Calculated properties

[optB88-vdW] MoNb2O6 (P-31m), P-31m order with 67% unlike pairs: DOS near EF (about ±0.4 eV) = 0.699 states/eV per atom
[WC] MoInO4 (Cmmm): maximum local spin moment = 0.633 Bohr magnetons
[r2SCAN meta-GGA] Ag2AuGa4Sr (I4/mmm), +1.2% uniaxial strain along [001] (remark: doubtful): total energy per atom referenced to zero strain = 0.097 meV per atom
[DFT (PBEsol)] Sr3Li2Fe2O5Se2 (I4/mmm): V/N = 15 Å³/atom
[HSE06 hybrid DFT] Ru5W2 (R-3m): calculated bandgap = 0.0 eV
[r²SCAN+rVV10] Ag4Co3Cu (P3m1): DOS near EF (about ±0.2 eV) = 0.546 states/eV per atom, spin polarization near the Fermi level = -51.35 %, maximum local spin moment = 2.099 Bohr magnetons
[vdW-DF2] Ba2AgAuIn (Imm2), -1.2% uniaxial strain along [010] (remark: doubtful: it relaxed to a cell whose proportions differ from the given one's by over 8%): V/N = 36 Å³/atom
[BEEF-vdW] PdTa4 (I4/m): DOS near EF (about ±0.2 eV) = 0.918 states/eV per atom
[r2SCAN meta-GGA] NpAu2Sn2 (I4/mmm) (remark: not the ground state): net magnetic moment μ = 0.8 Bohr magnetons per atom
[HSE06 hybrid DFT] AlPd2Y (P63/mmc), +2% biaxial strain in the (0001) plane (remark: doubtful): total energy per atom referenced to zero strain = 7.995 meV per atom
[r²SCAN+rVV10] Pt2S2Se4Ta (P3m1): ρ_calc = 8.230 g cm⁻³, ⟨dNN⟩ = 2.490 Å, a-axis lattice constant = 3.597 Å, c-axis length = 17.13 Å, average nearest-neighbor distance at the 6-coordinate Pt site = 2.469 Å
[r2SCAN meta-GGA] LaScAl2O6 (P-3m1), +1% uniaxial strain along [11-20]: a-axis lattice constant = 3.449 Å, c-axis length = 11.46 Å, ρ_calc = 4.666 g cm⁻³, ⟨dNN⟩ = 1.927 Å, minimum first-shell coordination distance d_min of Sc = 2.177 Å, longest Sc bond length in the first coordination shell = 2.193 Å
[DFT (PBEsol)] Hg8SeTe7 (Pmm2), +1.2% biaxial strain in the (001) plane: total energy per atom referenced to zero strain = 0.952 meV per atom, average in-plane stress (tensile positive) = 0.403 GPa
[r²SCAN+D3(BJ)] Cs3FH2 (I4/mmm): ΔE (vs. Cmcm phase) = 1.48 meV per atom
[r²SCAN+rVV10] Nb3Pd4Si4 (Immm): V/N = 15 Å³/atom
[r2SCAN meta-GGA] delafossite CuLaO2 (R-3m), +1.5% biaxial strain in the (11-20) plane: V/N = 18 Å³/atom [experiment: unstrained CuLaO2 (R-3m): volume = 18.10 Å³/atom (diffraction)]
[r2SCAN meta-GGA] Hf8W (I4/mmm): DOS near EF (about ±0.2 eV) = 1.477 states/eV per atom
[GW (G0W0@PBE)] aluminium arsenide, -3% biaxial strain in the (001) plane, other dimensions held: calculated minimum direct energy gap = 3.170 eV [experiment: unstrained AlAs (zincblende, F-43m): smallest direct gap = 3.02 eV (300 K, earlier measurement quoted from literature)]
[SevenNet-0 (machine-learned potential)] titanium orthosilicate (P21): V/N = 19 Å³/atom
[DFT (PBEsol)] EuNiSn3 (I4mm), -0.8% biaxial strain in the (001) plane: a-axis lattice constant = 4.633 Å, c-axis length = 10.70 Å, ρ_calc = 8.195 g cm⁻³, ⟨dNN⟩ = 2.640 Å, minimum first-shell coordination distance d_min of Sn = 2.429 Å, longest Sn bond length in the first coordination shell = 2.503 Å
[HSE06 hybrid DFT] Zr2TiMg3 (P4/mmm): heat of formation = 0.2 eV per atom
[HSE06 hybrid DFT] YZn2SbO6 (R3) (remark: doubtful: it includes the strain energy of another functional's geometry): heat of formation = -2.1 eV per atom
[DFT (PBEsol)] Rb2GeClBr5 (I4mm), +2.4% biaxial strain in the (001) plane: V/N = 32 Å³/atom
[optB88-vdW] Hf2Sn2Te10Zr (P-3m1) (remark: doubtful: it includes the strain energy of another functional's geometry): heat of formation = -0.6 eV per atom
[DFT-LDA] Ag2CoI4 (P-42m), spins parallel (remark: doubtful: it relaxed to a cell whose proportions differ from the given one's by over 8%): V/N = 34 Å³/atom
[SevenNet-0 (machine-learned potential)] Mg2O7Ru2 (Fd-3m): speed of sound (longitudinal, polycrystalline) = 7.015 km/s, transverse sound velocity vt of the polycrystalline aggregate = 3.674 km/s, Debye temperature from elastic constants = 545.0 K
[WC] Mg2O6SbSc (R3): hole conductivity effective mass (directional harmonic mean) = 2.605 mₑ
[PBEsol+DMFT] CaFePtSi2 (I-4m2): calculated bandgap = 0.0 eV
[HSE06 hybrid DFT] BaRu2SbP (I4mm): DOS near EF (about ±0.2 eV) = 0.296 states/eV per atom, G_VRH = 43.56 GPa, Hill Young's modulus EH = 110.2 GPa, C11 = 171.7 GPa, C12 = 72.65 GPa, C13 = 53.68 GPa
[SCAN+rVV10] BInLi2S4 (Ama2): hole conductivity effective mass (directional harmonic mean) = 1.085 mₑ
[AM05] CoNiPtRu3 (P4mm): net magnetic moment μ = 0.2 Bohr magnetons per atom
[r2SCAN meta-GGA] Cd2HgZnSe4 (Ima2): hole conductivity effective mass (directional harmonic mean) = 0.173 mₑ, total-energy difference E − E(ordered Amm2) = -1.523 meV per atom